Calculated properties

We ran r2SCAN+rVV10 on CdNdCsTe₃ (Cmcm) and found that its V/N is 38.3 A^3/atom. Experimentally, it has a volume of 38.20 Å³/atom (293 K, diffraction).
We ran r2SCAN+rVV10 on RbLiNpS3 (Cmcm) and found that its a-axis electron effective mass is 5.0 m₀ and its me*[001] is 14 m₀.
When Au₃CaSb (P2₁/c) is calculated with DFT (r2SCAN), the unscreened plasma frequency is 3.34 eV, the rms electron group velocity at EF is 5.33 ×10⁵ m/s, the interconnect figure of merit ρλ is 25.3 ×10⁻¹⁶ Ω m², the lowest plasma frequency ωp is 2.72 eV, the maximum plasma frequency is 3.94 eV and the ρ0λ along the best axis is 19.1 ×10⁻¹⁶ Ω m².
When PtRh₆Ni₅ (Cmmm) is calculated with DFT (r2SCAN), the V/N is 12.8 A^3/atom.
We ran DFT (r2SCAN) on Os₄Sr₁₁O₂₄ (C2/c) and found that its NN Os–O separation is 1.85 angstrom and its NN Sr–O separation is 2.37 angstrom.
We ran r2SCAN+U on FeMg₅O₆ (C2/m) and found that its electron mass parallel to the b-axis is 6.6 m₀ and its electron effective mass me* at 2° from a is 23 m₀.
We ran DFT (r2SCAN) on Al₂AuLa₈ (C2/m) and found that its colour parameter L* is 84, its CIELAB a* is 0.00, its CIE 1976 b* coordinate is 0.00 and its metric chroma C*ab is 0.00.
We ran DFT (r2SCAN) on CoFeCrSi (F4̄3m) and found that its average Bader volume of Cr is 9.2 Å³, its average Bader volume of Fe is 11.3 Å³, its average Bader volume of Co is 11.0 Å³ and its average Bader volume of Si is 11.7 Å³.
We ran DFT (r2SCAN) on Au₂TiZrGe₄ (P4mm) and found that its formation energy is -0.32 eV per atom.
When La2Rh4InGa3 (P-4m2) is calculated with DFT (r2SCAN), the magnitude of the In quadrupole coupling constant is 62.8 MHz and the highest zero-field quadrupole resonance frequency of the In nuclei is 10.5 MHz.
We ran r2SCAN+U+rVV10 shifted to the HSE06 gap on Ge2VI6 (C2/m) and found that its calculated excess of the optical onset over the energy gap is 0.22 eV, its threshold energy for direct absorption of 10 per micrometer is 3.21 eV, its direct absorption coefficient at 589 nm is 0.00 per μm and its ideal solar cell efficiency for a 0.5 μm thick absorber with direct absorption only is 7.8 %.
When TlMn3S5 (P-1) is calculated with DFT (r2SCAN), the Vzz(Tl) is -3.89 ×10²¹ V/m² and the EFG asymmetry parameter η at the Tl site is 0.37.
When BiSn₄Mg₈ (Pm3̄m) is calculated with DFT (r2SCAN), the unscreened Drude ħω_p is 4.99 eV, the lowest plasmon energy is 12.10 eV, the opaque-surface solar absorptance α_sol is 43 %, the T_vis of a 10 nm film is 17 % and the mean interband ε″ (800–2500 nm) is 18.
When Ga₂Au₂ZrHf (P6̄m2) is calculated with DFT (r2SCAN), the ε″ (interband, 0.5 eV) is 0.07, the ε″ (interband, 0.75 eV) is 5.5, the ε″ (interband, 1 eV) is 25, the ε″ (interband, 1.25 eV) is 27, the ε″ (interband, 1.5 eV) is 19 and the ε″ (interband, 2 eV) is 28.
We ran DFT (r2SCAN) on Bi₂Zr₅ (C2/c) and found that its DOS at the Fermi level (SOC included) is 0.89 per eV per atom.
We ran r2SCAN+rVV10 on YCa₄Se₅ (I4/m) and found that its occupation n_4d per Y atom is 2.1, its occupation n_4p per Se atom is 5.2 and its EF-referenced center of mass of the occupied Se 4p partial DOS is -4.53 eV.